DFT results

alpha-ZrI₂ by r2SCAN+rVV10 => V/N 32.2 Å^3/atom [lab value: volume 31.61 Å³/atom (diffraction)]
W3PdB3 in Cmcm by DFT-r2SCAN => V/N 11.0 Å^3/atom
Cu6NbVSe8 in P-42m by DFT-r2SCAN => V/N 22.2 Å^3/atom
Al₂GaCo₅B₂ in P4/mbm, no. 127 by DFT-r2SCAN => V/N 10.0 Å^3/atom
CaBiNiO(PO4)2 in Pnma by r2SCAN+U => V/N 12.8 Å^3/atom
Gd3NbO7 in Cmcm by DFT-r2SCAN => V/N 13.5 Å^3/atom
LiCs₂SbBr₆ in Fm3̄m, no. 225 by r2SCAN+rVV10 => V/N 33.1 Å^3/atom
BaLaZn2Si2 in P-3m1 by DFT-r2SCAN => V/N 24.6 Å^3/atom
CoVSi in P2₁/m, no. 11 by DFT-r2SCAN => V/N 11.9 Å^3/atom [lab value: CoVSi (Pnma): volume 12.23 Å³/atom (293 K, diffraction)]
ZnRhTi in Cmcm, no. 63 by DFT-r2SCAN => V/N 14.8 Å^3/atom
SrEu2(AsO4)2 in R-3m by DFT-r2SCAN => V/N 13.8 Å^3/atom
Sn₂Co₃Hf₂ in R3m, no. 160 by DFT-r2SCAN => V/N 16.5 Å^3/atom